Simulation summary

compound & symmetry & case & method & result & measured \\
\hline
half-Heusler LuNiSb & #216 & - & AM05 & atomic volume 19.5 Å³/atom & volume 20.04 Å³/atom (diffraction) \\
TaSi & #65 & - & r2SCAN & atomic volume 15.6 Å³/atom & - \\
Zr6NbN7 & R-3m & -1% biaxial strain in the (0001) plane & MACE-MPA-0 (machine-learned potential) & strain energy 2.862 meV atom⁻¹; avg. in-plane stress (+ = tension) -3.833 GPa & - \\
SiGe & #160 & - & rVV10 & theoretical bandgap energy 0.48 eV & Si0.5Ge0.5 (alloy, amorphous): optical gap 1.43 eV (film, hydrogenated a-Si,Ge:H, about 50 at.% Ge, magnetron sputtered, Tauc plot) \\
MgCo6Ge6 & P6/mmm & +1.2% uniaxial strain along [11-20] & r2SCAN & density of states N(E) averaged over approximately E_F ± 0.4 eV 0.474 states/eV per atom; strain energy 1.394 meV atom⁻¹; applied uniaxial stress (σ > 0 for tension) 3.091 GPa & - \\
wurtzite indium(III) phosphide & #186 & -1.6% uniaxial strain along [1-100] & Vashishta (force field) & strain energy 1.673 meV atom⁻¹; applied uniaxial stress (σ > 0 for tension) -1.282 GPa & - \\
elemental silicon-I & - & - & r2SCAN & theoretical direct band gap 2.745 eV & smallest direct gap 3.4 eV (diamond, approximate) \\
CsCl-type TaMo & - & +1% biaxial strain in the (111) plane & SevenNet-l3i5 (machine-learned potential) & strain energy 2.592 meV atom⁻¹; avg. in-plane stress (+ = tension) 2.435 GPa & - \\
IrCo₃GeSi₃ & #146 & at 2.5 GPa & PBE & lattice parameter a 6.419 Å; cell parameter along the c axis 7.971 Å; ρ 9.212 g/cm^3; average nearest-neighbor distance ⟨d_NN⟩ 2.356 Å; shortest center-to-vertex distance in the Si coordination polyhedron 2.342 Å; longest center-to-vertex distance in the Si coordination polyhedron 2.950 Å & - \\
Pt₄GeSi₃ & #160 & - & PBE & density of states N(E) averaged over approximately E_F ± 0.2 eV 0.241 states/eV per atom & - \\
paraelectric hexagonal ScMnO₃ & - & - & PBE & total magnetic moment per atom 0.77 μB/atom & - \\
Zr2SnC MAX phase & P63/mmc & - & PBEsol & atomic volume 17.6 Å³/atom & - \\
manganese nickel nitride & #221 & - & RPBE & total magnetic moment per atom 1.90 μB/atom & - \\
In3GaP4 & Cm & - & PBE & m_h* (harmonic average over directions) 0.141 m_0 & - \\
hcp titanium & - & -1% biaxial strain in the (0001) plane & MACE-MPA-0 (machine-learned potential) & atomic volume 17.1 Å³/atom & unstrained Ti (P63/mmc): volume 17.64 Å³/atom (diffraction) \\
TaNb₃N₄ & #187 & - & LDA & formation energy per atom -1.76 eV atom⁻¹ & - \\
strontium tin oxide & #148 & on the lattice of CdSnO3 & PBE & m_h* (harmonic average over directions) 2.267 m_0 & - \\
YZr & P-6m2 & - & r2SCAN & density of states N(E) averaged over approximately E_F ± 0.2 eV 1.303 states/eV per atom; mean Fermi velocity ⟨v_F⟩ 2.780 10⁵ m/s & - \\
MgSnAs2 & R3m & +1.5% uniaxial strain along [11-20] & revPBE & theoretical bandgap energy 0.00 eV & - \\
RuNbN₂ & #123 & at 3 GPa & AM05 & density of states N(E) averaged over approximately E_F ± 0.2 eV 0.551 states/eV per atom; mean Fermi velocity ⟨v_F⟩ 3.968 10⁵ m/s & - \\
B1 zirconium mononitride & - & - & AM05 & incompressibility 270 GPa & bulk modulus 248 GPa \\
WMoSe3Te & - & sheet, +0.75% uniaxial strain in its plane, at right angles to a shortest lattice vector & PBE & transverse in-plane strain ε_trans -0.145 % & - \\
elemental iron & #139 & - & r2SCAN & density of states N(E) averaged over approximately E_F ± 0.4 eV 1.099 states/eV per atom; largest atomic spin magnetic moment 2.472 μ_B & Fe (γ (fcc)): ordered moment 0.7 μB (for Fe, precipitates in fcc copper, 1.5-4.6 K, neutron diffraction) \\
SnCdSSe & Pm & -1.5% biaxial strain in the (001) plane & rev-vdW-DF2 & longest center-to-vertex distance in the S coordination polyhedron 3.144 Å; ε_zz (z normal to the (001) plane) 0.718 % & - \\